DFT results

compound & symmetry & case & theory & remark & result & expt. \\
\hline
zinc-blende beryllium monoxide & - & - & SCAN & - & average volume per atom 6.8 Å³/atom & BeO (P63mc): volume 6.90 Å³/atom (diffraction) \\
trigonal HfSnO4 & P-3m1, no. 164 & ε_biax = -1% in the (0001) plane & HSE06@PBE & - & computed band-gap energy 3.86 eV & - \\
NaLiB2F8 & Amm2 & - & LDA & doubtful: it includes the strain energy of another functional's geometry & formation energy from the elements -3.11 eV per atom & - \\
trigonal Sr3NiTa2O9 & P-3m1, no. 164 & - & PBE+U & - & formation energy from the elements -3.19 eV per atom & - \\
monoclinic RhRu2Al6 & C2/m, no. 12 & at a pressure of 15 GPa & optB88-vdW & doubtful & electronic DOS in a window of about ±0.2 eV centered on the Fermi energy 0.303 states/eV per atom & - \\
tetragonal hafnium germanate & P-4m2, no. 115 & at a pressure of 3 GPa & GW (G0W0@PBEsol) & - & computed band-gap energy 2.59 eV & - \\
cubic PtAg2 & Fm-3m, no. 225 & - & r²SCAN & - & crystallographic density D_x 11.39 g cm⁻³; mean distance to the closest neighbouring atom 2.689 Å; lattice parameter a 6.211 Å; average distance from the Ag site to its 4 nearest neighbors 2.689 Å & - \\
rhombohedral In4AlN3Sb2 & R3m, no. 160 & - & revPBE & doubtful & electronic DOS in a window of about ±0.2 eV centered on the Fermi energy 0.222 states/eV per atom & - \\
trigonal magnesium germanium nitride & P3m1, no. 156 & - & LDA & - & K_0 144 GPa & - \\
tetragonal barium metatitanate & P4mm, no. 99 & uniaxial strain ε = -3% along [001] & GGA-PBE & doubtful & m_h* (harmonic average over directions) 1.191 m_0 & - \\
orthorhombic BC2N & P222_1, no. 17 & (010)-plane biaxial strain: -2.4%, cell clamped out of plane & GGA-PBEsol & - & computed band-gap energy 2.04 eV & unstrained BC2N (phase not stated): band gap 2.0 eV \\
trigonal Hf2TiSe6 & P-3m1, no. 164 & ε_biax = +1.6% in the (11-20) plane & PBE+D3(BJ) & doubtful & electronic DOS in a window of about ±0.2 eV centered on the Fermi energy 0.134 states/eV per atom & - \\
HfSn3Se6S2 & - & atomically thin sheet, in-plane strain: -0.75%, biaxial & PET-MAD-S 1.6+D3(BJ) (machine-learned potential) & - & elastic strain energy 1.215 meV atom⁻¹; avg. in-plane σ_2D (tension > 0) -0.639 N/m & - \\
hexagonal Tl2VCS & P-6m2, no. 187 & (10-11)-layered antiferromagnetic order & LDA & - & crystallographic density D_x 8.931 g cm⁻³; mean distance to the closest neighbouring atom 2.422 Å & - \\
hexagonal Ru3Si2 & P-6m2, no. 187 & - & r2SCAN+rVV10 & - & computed band-gap energy 0.00 eV & - \\
SnSiO4 & Cmmm & - & rigid-ion Morse (force field) & - & average volume per atom 10.1 Å³/atom & - \\
trigonal Nb3ReS4Se4 & P3m1, no. 156 & at a pressure of 4 GPa & optB88-vdW & - & electronic DOS in a window of about ±0.4 eV centered on the Fermi energy 0.691 states/eV per atom; degree of spin polarisation around E_F 2.90 %; largest local spin magnetic moment μ_spin 0.317 μ_B & - \\
tetragonal RbScH4 & I-4m2, no. 119 & - & MACE-MPA-0+D3(BJ) (machine-learned potential) & - & c11 -5.17 GPa; c12 93.77 GPa; c13 6.36 GPa; c33 108.6 GPa; c44 -0.94 GPa & - \\
monoclinic In3Al2BN6 & Cm, no. 8 & - & GGA-PBE & - & average volume per atom 12.3 Å³/atom & - \\
trigonal ordered CdS0.5Se0.5 & P3m1, no. 156 & - & PBEsol+D3(BJ) & - & computed band-gap energy 0.56 eV & - \\
tetragonal Ba2RuNbO6 & P4/mmm, no. 123 & uniaxial strain ε = +2% along [110] & r²SCAN & - & lattice parameter a 4.101 Å; c 8.046 Å; crystallographic density D_x 6.932 g cm⁻³; mean distance to the closest neighbouring atom 2.166 Å; smallest first-neighbour distance of oxygen 1.952 Å; longest O–X distance (X = first-shell neighbor) 2.071 Å & - \\
YScSi2O7 & C2 & +3% biaxial strain in the (010) plane & GW (G0W0@PBEsol) & - & computed lowest direct bandgap 7.171 eV & - \\
TiSiO4 & P63mc & -0.5% biaxial strain in the (0001) plane & rigid-ion Morse (force field) & - & elastic strain energy 0.644 meV atom⁻¹; average in-plane stress (σ_xx + σ_yy)/2 (tensile > 0) -1.000 GPa & - \\
NiTi martensite & - & ε_biax = -3% in the (010) plane & GGA-PBE & - & average volume per atom 13.5 Å³/atom & unstrained NiTi (P21/m): volume 13.73 Å³/atom (diffraction) \\